First-principles data

PBEsol on HSE06 bands + SOC gives ZnSiN2 in P3m1 (+1% biaxial strain in the (10-10) plane) an electron mobility (directional average, 300 K) of 455.8 cm² V⁻¹ s⁻¹, an average electron mobility μe parallel to the strain plane at 300 K of 449.7 cm² V⁻¹ s⁻¹, a μe,⊥(300 K) along the strain-plane normal of 468.0 cm² V⁻¹ s⁻¹, a directionally averaged hole mobility at 300 K of 37.07 cm² V⁻¹ s⁻¹, a μp (∥ strained plane, avg., 300 K) of 19.51 cm² V⁻¹ s⁻¹ and a μh (300 K, perpendicular to the strained plane) of 72.20 cm² V⁻¹ s⁻¹.
PET-MAD-S 1.6 (machine-learned potential) predicts that LaRuC in P4/nmm has a K0 of 97 GPa.
GGA-PBEsol predicts that NbCu2Ir in P4/mmm (on the lattice of NbRu2Ir) has a bulk resistivity × MFP, basal plane of 6.506 10⁻¹⁶ Ω m² and a ρλ along the c-axis of 14.49 10⁻¹⁶ Ω m².
GGA-PBE gives TaNbN2 in P-6m2 a theoretical band-gap energy of 0.00 eV.
Experimentally, ZrB2 (P6/mmm) has a volume of 10.18 Å³/atom (diffraction). GGA-PBE gives AlB2-type ZrB2 in P6/mmm a V/N of 10.3 Å3/atom.
MACE-MPA-0 (machine-learned potential) gives HfZrCSi in P4/mmm a Hill-averaged shear modulus GH of 96.16 GPa, a Young's modulus (Voigt–Reuss–Hill average) of 238.5 GPa, an elastic constant C11 of 275.6 GPa, an elastic constant C12 of 154.1 GPa, an elastic constant C13 of 44.77 GPa and an elastic constant C33 of 340.1 GPa.
As measured, GaSb (F-43m) has a band gap of 0.75 eV (zincblende, 300 K). PBE+D3 predicts that GaSb has a theoretical band-gap energy of 0.00 eV.
As measured, BAsO4 (I-4) has a volume of 11.26 Å³/atom (diffraction). rev-vdW-DF2 gives cristobalite-type BAsO4 in I-4 a V/N of 11.4 Å3/atom.
As measured, TiAl (phase not stated) has a resistivity of 48.5 μΩ cm (fused sample). r2SCAN meta-GGA predicts that γ-TiAl in P4/mmm has a basal-plane resistivity due to electron-phonon scattering at 300 K of 14.52 μΩ·cm, a phonon-limited electrical resistivity ρc at 300 K of 26.35 μΩ·cm, an electron-phonon coupling strength λ of 0.384 and an electronic mean free path at T = 300 K of 6.116 nm.
Measurements on NaCl (Fm-3m) find a band gap of 8.97 eV. BLYP gives NaCl a theoretical band-gap energy of 4.96 eV.
Experimentally, CeO2 (Fm-3m) at ambient pressure has a volume of 13.18 Å³/atom (298 K, diffraction). rev-vdW-DF2 gives ceria (CeO2) (at 4 GPa) a V/N of 13.3 Å3/atom.
PET-OMat-S (machine-learned potential) gives D022 NbGa3 (+0.75% biaxial strain in the (001) plane) an elastic strain energy of 1.833 meV/atom and a mean in-plane stress σ∥ (positive = tensile) of 2.409 GPa.
GGA-PBEsol predicts that BaHg in Pm-3m has a density of electronic states g(E) within roughly 0.2 eV on either side of the Fermi level of 0.696 states/eV per atom, an avg. Fermi velocity vF of 6.747 10⁵ m/s, a Hill-averaged shear modulus GH of 16.55 GPa, a Young's modulus (Voigt–Reuss–Hill average) of 41.69 GPa, an elastic constant C11 of 46.80 GPa and an elastic constant C12 of 19.89 GPa.
PBEsol0 gives CdZnS2 in P-4m2 a theoretical band-gap energy of 3.20 eV.
DFT-LDA gives In4P3Sb in I-42m (remark: doubtful: the gap is so narrow that the bands may be inverted) an electron effective mass of 0.02 m0.
DFT-LDA gives rock-salt LiCl in Fm-3m (+1.2% biaxial strain in the (001) plane) (remark: doubtful) a harmonic average of the effective mass of holes over crystal directions of 1.097 m0.
r2SCAN meta-GGA predicts that HfWTiC in P-6m2 has a density of electronic states g(E) within roughly 0.2 eV on either side of the Fermi level of 0.823 states/eV per atom.
DFT-LDA predicts that HfZrC in R3m has a V/N of 15.9 Å3/atom.
DFT-LDA predicts that MoRu2Al in Fm-3m has a V/N of 13.6 Å3/atom.
In experiments on BeO (P63mc), the shear modulus is 162 GPa (bromellite, isotropic average), the Young's modulus is 386 GPa (298 K), the C11 is 461 GPa (bromellite), the C12 is 126.5 GPa (single crystal, 300 K) and the C13 is 88.48 GPa (wurtzite, single crystal, 298 K, adiabatic). GGA-PBEsol predicts that wurtzite BeO has a Hill-averaged shear modulus GH of 154.1 GPa, a Young's modulus (Voigt–Reuss–Hill average) of 374.6 GPa, an elastic constant C11 of 437.8 GPa, an elastic constant C12 of 127.3 GPa and an elastic constant C13 of 91.18 GPa.
GGA-PBE gives Fe3Ag in Pm-3m (remark: doubtful: it includes the strain energy of another functional's geometry) a mixing enthalpy (reference states: Ag and Fe, both in space group Fm-3m) of 154.0 meV/atom.
GGA-PBEsol predicts that In2GaP3 in I-4m2 (on the lattice of In2AlP3) has a harmonic average of the effective mass of holes over crystal directions of 0.142 m0.
Measurements on VPt3 (phase not stated) find an ordered moment of 1 μB (for V, 1.7 K, atomically ordered). r2SCAN meta-GGA gives D022 VPt3 in I4/mmm a density of electronic states g(E) within roughly 0.2 eV on either side of the Fermi level of 0.759 states/eV per atom, an avg. Fermi velocity vF of 3.780 10⁵ m/s, a DOS spin polarization near EF of 43.20 % and a maximum local spin moment of 1.272 Bohr magnetons.
GGA-PBE predicts that MgCN2 in R-3m (+2.4% biaxial strain in the (0001) plane) has an elastic strain energy of 6.402 meV/atom and a mean in-plane stress σ∥ (positive = tensile) of 3.649 GPa.